We ran SCAN on RuTi3 (Fm-3m) and found that its calculated energy band gap is 0.00 eV.

When AsLa2Ni2P (P-6m2) is calculated with LDA, the volume is 18.8 Å³/atom.

When AsCuS (P-3m1) is calculated with HISS, the calculated energy band gap is 0.00 eV.

When Ag2Hf (P4/nmm) (at 5 GPa) is calculated with r²SCAN (remark: without LO-TO splitting), the maximum zone-center phonon frequency (no LO-TO splitting) is 177 cm^-1.

We ran vdW-DF2 on InAl3Sb2As2 (R3m) and found that its lowest optical phonon frequency at Γ (imaginary shown as negative) is 37.67 cm^-1.

When AlCdGa3O8Zn (P-1) is calculated with HSE06, the ρ is 6.061 g/cm3, the mean NN distance is 1.922 angstrom, the a-axis lattice constant is 5.861 angstrom, the lattice parameter b is 5.891 angstrom, the length of lattice vector c is 5.933 angstrom and the mean Ga–neighbor distance (4 nearest neighbors) is 1.922 angstrom.

We ran LAK on Sn2GeSi (C2) (+2.4% uniaxial strain along [100]) and found that its strain energy is 4.903 meV/atom and its uniaxial normal stress (compression negative) is 2.202 GPa.

We ran LDA on BaGe4P4Sr (P2/m) and found that its enthalpy of formation is -0.45 eV/atom.

When Hg2Mg4SeTe5 (P3m1) (+0.8% uniaxial strain along [11-20]) is calculated with PET-OMat-S (machine-learned potential) (remark: without LO-TO splitting), the maximum zone-center phonon frequency (no LO-TO splitting) is 284 cm^-1.

When Cd3Hg2SeTe4 (R3m) is calculated with GGA-PBEsol, the calculated energy band gap is 0.00 eV.

When TaW2MoAs4 (Amm2) is calculated with GGA-PBEsol, the K0 is 206 GPa.

We ran HSE06 on cubic perovskite SrFeO3 (Pm-3m) (+4.5% uniaxial strain along [001], other dimensions held) and found that its electronic DOS in a window of about ±0.2 eV centered on the Fermi energy is 0.083 states/eV per atom, its spin polarization near the Fermi level is 99.98 %, its largest local magnetic moment (spin contribution) is 3.678 μB, its strain energy is 17.40 meV/atom and its uniaxial normal stress (compression negative) is 10.13 GPa. When SrFeO3 (Pm-3m) is measured, the ordered moment is 2.96 μB (for Fe, at 2 K, by neutron diffraction, on a single crystal).

When SnTe (R-3m) (+0.75% biaxial strain in the (0001) plane) is calculated with optB88-vdW, the lowest optical phonon frequency at Γ (imaginary shown as negative) is 39.34 cm^-1.

When CoGaMg (I4mm) is calculated with HISS (remark: doubtful), the Voigt–Reuss–Hill shear modulus is 44.57 GPa, the isotropic Young's modulus in the Voigt–Reuss–Hill (VRH) scheme is 100.4 GPa, the C11 is 83.72 GPa, the C12 is 38.97 GPa, the C13 is 24.17 GPa and the C33 is 67.19 GPa.

We ran HSE06 on B3P2Sb (P-4m2) (remark: without LO-TO splitting) and found that its maximum zone-center phonon frequency (no LO-TO splitting) is 783 cm^-1.

When Al3InN3P (Pm) (-0.75% (001) biaxial strain) is calculated with rMGGAC, the calculated energy band gap is 0.54 eV.